Simulation summary

According to PBEsol+D3(BJ), a sheet of orthorhombic SiP2 (space group Pnma) (1 layer) has a calculated direct band gap of 1.412 eV. As measured, bulk SiP2 (orthorhombic layered, Pnma) has a smallest direct gap of 2.26 eV (polarisation-resolved reflectance contrast).
At the r2SCAN+D3(BJ)-ATM level, the (1 0 0) InAl2As3 surface (space group Pmn2_1) (6.2 Å thick layer) shows a calculated direct band gap of 1.039 eV.